At the MACE-MPA-0 (machine-learned potential) level, tetragonal Br1 La1 O4 Sb2 (P4/mmm, no. 123) shows a mean atomic volume of 17.5 Å³/atom. According to optB88-vdW, tetragonal Ir2 Mg3 Rh1 (P4/mmm, no. 123) has a mean atomic volume of 15.2 Å³/atom. According to rVV10, hexagonal Al3 Hf3 Pt1 Si2 (P-62m, no. 189) has a mean atomic volume of 17.0 Å³/atom. At the HISS level, lithium niobite (LiNbO2) (+1% biaxial strain in the (10-10) plane) shows a mean atomic volume of 9.5 Å³/atom. In experiments on unstrained LiNbO2 (P63/mmc), the volume is 9.66 Å³/atom (diffraction). At the optB88-vdW level, tetragonal ordered NbSi0.5Ge0.5Se (P-4m2, no. 115) shows a mean atomic volume of 19.5 Å³/atom. According to PET-OMAD-S (machine-learned potential), trigonal B1 Pd1 (P-3m1, no. 164) has a mean atomic volume of 10.8 Å³/atom. According to r²SCAN+rVV10, orthorhombic Ga1 Ta1 (Cmcm, no. 63) has a mean atomic volume of 16.0 Å³/atom. According to MACE-MPA-0 (machine-learned potential), orthorhombic Ge1 Hf2 O8 Ti1 (Cmmm, no. 65) has a mean atomic volume of 11.5 Å³/atom. At the DFT (PBEsol) level, monoclinic Mo1 Ta1 Ti1 W1 (Pm, no. 6) shows a mean atomic volume of 16.0 Å³/atom. According to DFT-LDA, orthorhombic Nb11 Os1 (Immm, no. 71) (at 12 GPa) has a mean atomic volume of 16.0 Å³/atom. At the DFT (PBEsol) level, cubic H6 Os1 Sr2 (Fm-3m, no. 225) shows a mean atomic volume of 12.0 Å³/atom. According to vdW-DF-cx, tetragonal Al1 C2 Hf1 (P4/mmm, no. 123) has a mean atomic volume of 11.4 Å³/atom. According to DFT (r2SCAN), InAl3Sb2As2 (Cm) (-0.8% biaxial strain in the (010) plane) has a mean atomic volume of 27.1 Å³/atom. At the mBEEF level, cubic ordered RbMg0.5Hg0.5F3 (Fm-3m, no. 225) shows a mean atomic volume of 16.1 Å³/atom. According to DFT (r2SCAN), rhombohedral ordered CoPSe0.25S0.75 (R3, no. 146) (-1.2% biaxial strain in the (10-10) plane) has a mean atomic volume of 13.3 Å³/atom. At the TM level, tetragonal Al2 As7 Ga2 In3 (I-4m2, no. 119) (remark: doubtful: the cell isn't fully relaxed) shows a mean atomic volume of 24.8 Å³/atom.